| Formula | Symmetry | Case | experiment | Functional | Remark | EA [eV] |
|---|---|---|---|---|---|---|
| BiSb3Se2Te4 | - | neutral Se vacancy (next to 2 Bi and 4 Sb) in a sheet, 20-atom cell | - | PBE0@PBE | - | 3.70 |
| Al5P3N2 | R3m | (11-20) surface, 5.4 Å film | - | GGA-PBE | - | 4.58 |
| wurtzite CdS | P63mc | (11-20) surface, 10.5 Å film | CdS (P63mc): electron affinity 4.8 eV (single crystal, photoemission) | GGA-PBE | - | 4.35 |
| Al4P3As | R3m | (11-20) surface, 3.9 Å film | - | LDA | - | 3.95 |
| 3R-MoSe2 | - | ultrathin sheet, 5 layers | - | LDA | doubtful | 4.51 |
| YSc2InN4 | I4/mmm | (100) surface, 4.6 Å film | - | LDA | - | 2.71 |
| Bi3SbS2Te4 | Cm | (010) surface, 4.2 Å film | - | PBE+D4 | - | 3.50 |
| AlCl3 | C2/m | ultrathin sheet, 2 layers | - | LDA | - | 2.57 |
| Ga2Al3P2As3 | Cm | (010) surface, 4.0 Å film | - | HSE06@PBE | - | 3.43 |
| GaAlN2 | P-4m2 | (100) surface, 4.7 Å film | - | PBE0@PBE | - | 3.29 |
| W2S3Se | Pm | sheet, 2 layers | - | r2SCAN+rVV10 | doubtful | 3.91 |
| stishovite (SiO2) | - | (001) surface, 5.4 Å film | SiO2 (phase not stated): electron affinity 0.9 eV | HSE06@PBE | - | 3.07 |